Computed values

Task: estimate the PBEsol result for Zr2CoSi2 (C2/m, no. 12) (uniaxially strained by -1% along [100]).
Answer: atomic volume 15.5 Å^3/atom

Q: What does LDA give for Bi3InSe6 (R3m, no. 160)?
A: The atomic volume is 26.3 Å^3/atom.

Task: estimate the PBEsol result for ordered Pb2CdSe1.5S1.5 (C2, no. 5) (remark: doubtful: it relaxed to a cell whose proportions differ from the given one's by over 8%).
Answer: atomic volume 25.0 Å^3/atom

Task: estimate the BEEF-vdW result for CuPd2 (I4/mmm).
Answer: atomic volume 14.7 Å^3/atom

Q: What does LDA give for SiSn (Pmma) (at 8 GPa)?
A: The atomic volume is 23.6 Å^3/atom.

Task: estimate the r2SCAN result for CrB-type yttrium monosilicide ((100) in-plane biaxial strain of -1.5%).
Answer: atomic volume 21.3 Å^3/atom

Q: What does GFN1-xTB (tight binding) give for CSi5 (P3m1, no. 156)?
A: The atomic volume is 18.3 Å^3/atom.

Q: What does vdW-DF-C09 give for ZrTi2Pd (P4/mmm)?
A: The atomic volume is 17.2 Å^3/atom.

Q: What does PBEsol give for ordered Si0.5Ge2.5N4 (Cc, no. 9)?
A: The atomic volume is 12.1 Å^3/atom.

Task: estimate the r2SCAN result for CdGaAsS (R3m, no. 160).
Answer: atomic volume 23.9 Å^3/atom

Q: What does PBEsol give for RbIBrCl (R3m, no. 160)?
A: The atomic volume is 34.7 Å^3/atom.

Q: What does MS-PBEl give for A15 Nb3Si (Pm-3n, no. 223)?
A: The atomic volume is 16.5 Å^3/atom.
Experiment gives Nb3Si (Pm-3m) a volume of 18.79 Å³/atom (diffraction).

Q: What does PBEsol give for Be2Sn2P3As (C2) (+2.4% biaxial strain in the (001) plane)?
A: The atomic volume is 20.7 Å^3/atom.

Q: What does r2SCAN give for B7NP6 (I-4m2) (-1.2% uniaxial strain along [001])?
A: The atomic volume is 10.7 Å^3/atom.

Q: What does HSE06 give for Cs3Au2Br (Immm)?
A: The atomic volume is 51.2 Å^3/atom.

Task: estimate the r²SCAN+D3(BJ) result for Sn3Se4Te2 (P-3m1, no. 164).
Answer: atomic volume 28.3 Å^3/atom